First-principles data

- ClCuO$_{2}$Sr$_{2}$ (space group R$\bar{3}$m): r2SCAN+rVV10 formation energy per atom -2.42 eV atom⁻¹
- BaGeO$_{6}$Te (space group P312): r2SCAN+rVV10 formation energy per atom -2.02 eV atom⁻¹
- rhombohedral LaOF (space group R-3m): r2SCAN meta-GGA formation energy per atom -4.17 eV atom⁻¹ [expt.: formation enthalpy = -1211 kJ/mol (powder, 298 K, oxide melt drop solution calorimetry)]
- LaRh$_{4}$Ti$_{6}$ (space group P4/nmm): r2SCAN meta-GGA formation energy per atom -0.65 eV atom⁻¹
- Al$_{7}$Ga$_{9}$O$_{24}$ (space group R3): r2SCAN meta-GGA formation energy per atom -2.60 eV atom⁻¹
- Cl$_{6}$CsNa$_{2}$Y (space group P2$_{1}$): r2SCAN+rVV10 formation energy per atom -2.42 eV atom⁻¹
- C$_{4}$Ga$_{2}$W$_{5}$ (space group P$\bar{6}$m2): r2SCAN meta-GGA formation energy per atom -0.08 eV atom⁻¹
- GdPt7Pb2 (space group I4/mmm): r2SCAN meta-GGA formation energy per atom -0.49 eV atom⁻¹
- CrVO4-type O$_{4}$PTi: r2SCAN meta-GGA formation energy per atom -2.78 eV atom⁻¹
- F$_{6}$InLiMg (space group P321): r2SCAN+rVV10 formation energy per atom -3.25 eV atom⁻¹
- Na2SnF6 (space group P-31m): r2SCAN meta-GGA formation energy per atom -2.93 eV atom⁻¹
- BBr$_{2}$Ti$_{2}$ (space group R$\bar{3}$m): rev-vdW-DF2 formation energy per atom -1.04 eV atom⁻¹